Computed values

GeO4Sn3 (P2_1), nanosheet, 2 layers / PBE0@PBE / calculated E_g 3.24 eV
tetragonal O3W (P4/nmm) / HSE06@PBE / calculated E_g 2.18 eV; vs observed: O3W (P21/c): band gap 2.8 eV (approximate)
IIn (Cmcm), (001)-oriented surface, 7.0 Å film / PBE / calculated E_g 1.90 eV
In3Ni2, (0001)-oriented film, about 10 Å thick, with Au for the outermost In / vdW-DF / calculated E_g 0.00 eV
Ga4Te3S (Cm) / PBE0@PBE / calculated E_g 1.61 eV
MoSi6W2 (C222), (001)-oriented surface, 13.3 Å film / HSE06 / calculated E_g 0.00 eV
MgN2Si (R3m), (11-20)-oriented surface, 9.3 Å film / HSE06@PBE / calculated E_g 2.84 eV; vs observed: bulk MgN2Si (wurtzite-type superstructure, orthorhombic, Pna21): band gap 5.6 eV (powder, X-ray absorption and emission spectroscopy)
zinc blende AlSb / PBEsol+D3 / calculated E_g 1.08 eV; vs observed: band gap 1.6 eV (sphalerite, 298 K)
orthorhombic InS (Pnnm) / LAK / calculated E_g 1.61 eV; vs observed: band gap 1.9 eV (orthorhombic)
Cu3In2O6Sc (C2/m), (010)-oriented surface, 9.8 Å film / PBEsol / calculated E_g 0.70 eV
2H-GeSi / r2SCANh / calculated E_g 1.12 eV; vs observed: Si0.5Ge0.5 (alloy, amorphous): optical gap 1.43 eV (film, hydrogenated a-Si,Ge:H, about 50 at.% Ge, magnetron sputtered, Tauc plot)
Au2GeK2Se4, (010)-oriented film, about 10 Å thick (on the ordered crystal's own axes) / r2SCAN / calculated E_g 1.74 eV
GeSb2Se2Te2 (R3m), nanosheet, 1 layer / vdW-DF-cx / calculated E_g 0.19 eV
Al4P3Sb (R3m) / r2SCANh / calculated E_g 0.88 eV
ClHNa2 (R-3m), (11-20)-oriented surface, 7.4 Å film / HSE06@PBE / calculated E_g 4.27 eV
alpha-GeSe, nanosheet, 1 layer / LDA / calculated E_g 1.06 eV; vs observed: GeSe (Pnma): band gap 1.26 eV (nanostructure, 4 layers, diffuse reflectance)
Al2AsGa4P5 (P1) / MS2 / calculated E_g 1.90 eV
BiSbSe2Te (P2/m), sheet, 2 layers / HSE06@PBE / calculated E_g 0.91 eV; vs observed: bulk BiSbSe2Te (tetradymite solid solution, R-3m): band gap 0.3 eV (77 K, scanning tunneling spectroscopy)
GaNaTe2 (I4/mcm), (101)-oriented surface, 7.8 Å film / HSE06@PBE / calculated E_g 1.74 eV
AuBiTe4 (P2/m) / PBE / calculated E_g 0.00 eV
SeTl (P6_3/mmc) / PBE / calculated E_g 0.00 eV; vs observed: SeTl (I4/mcm): band gap 0.74 eV (298 K)
MnP, (100) film, about 8 Å thick, with Te for the outermost P / LDA / calculated E_g 0.00 eV
AsK4Mg4Sb3 (I4mm) / PBEsol / calculated E_g 1.20 eV
Sb, (0001)-oriented film, about 15 Å thick, with Ge for the outermost Sb / PBEsol / calculated E_g 0.00 eV